Simulation summary

Within r2SCAN meta-GGA, Nb7WCo16 in P-43m, no. 215 is found to have a volume of 12.3 Å³/atom. Substitutional Cl on the Se site (site 2 of 5) in TaSn4Se10 in P-3m1, no. 164 (1 of 30 replaced) was studied in r²SCAN+D3(BJ), where its density of states within about 0.4 eV of the Fermi level equals 0.267 states/eV per atom. A neutral S-site vacancy (site 1 of 3) in Zn6S3Se2Te in Cm, no. 8 (36 atoms per supercell) was studied in GAM, where its computed widest gap near the Fermi level equals 1.426 eV and its computed gap between filled and empty levels equals 1.426 eV. Within LAK, a (001) film of SrS (about 15 Å thick, with Cd for the outermost Sr) is found to have an electron affinity of 5.20 eV. Substitutional Fe on the Ru site in Ti2TaRu4Al in P4/mmm, no. 123 (1 of 16 replaced) was studied in r²SCAN+rVV10, where its substitution energy equals 1.30 eV. Within HSE06 hybrid DFT, the K2AgVS4(010) surface in Fddd, no. 70 (16.1-Å-thick slab) is found to have a computed band gap of 1.75 eV. Within SG4, the (001) surface of CsHg2GaSe4 in I222 (4.6 Å film) is found to have an ionization energy of 5.32 eV. Substitutional Hf on the Ti site in TiTaSn4 in I4/mcm, no. 140 (1 of 4 replaced) was studied in r2SCAN meta-GGA, where its lattice constant a equals 6.962 Å, its lattice constant c equals 11.30 Å, its mean distance from the doped site to its 10 nearest neighbours equals 3.029 Å and its change in volume per atom equals 1.188 %. Within r²SCAN+rVV10, substitutional Si on the In site (site 8 of 8) in Mg2In4Ga in P1, no. 1 (1 of 16 replaced) is found to have a density of states within about 0.4 eV of the Fermi level of 0.386 states/eV per atom. Li2PtAl in F-43m, no. 216 was studied in r2SCAN meta-GGA, where its volume equals 13.6 Å³/atom. As measured, it has a volume of 13.47 Å³/atom (diffraction). Within DFT-LDA, Li4SnO4 in Cmcm, no. 63 (remark: doubtful: it includes the strain energy of another functional's geometry) is found to have a formation energy of -2.09 eV/atom. the KVCl6(110) surface in F-43m, no. 216 (6.8-Å-thick slab) was studied in DFT (PBEsol), where its ionization energy equals 7.09 eV. the LuCuIn(10-10) surface in P-62m, no. 189 (12.6-Å-thick slab) was studied in HSE06 hybrid DFT (remark: doubtful: it includes the strain energy of another functional's geometry), where its surface energy equals 1.47 J/m2. Within SCAN0, Al substituting for Ga (site 2 of 2) in hexagonal Ga2S3 in P61 (1 in 12) is found to have a computed widest gap near the Fermi level of 3.954 eV and a computed gap between filled and empty levels of 3.954 eV. In experiments on undoped Ga2S3 (monoclinic, Cc), the band gap is 3.05 eV (single crystal, 300 K, thermoreflectance). Within DFT (PBEsol), Sr2Pd2In3 in C2/m is found to have a bulk modulus of 57 GPa. Substitutional Sb on the Zn site in Zn2HfO4 in C2/m, no. 12 (1 of 10 replaced) was studied in r²SCAN+D3(BJ)-ATM, where its substitution energy equals 3.20 eV.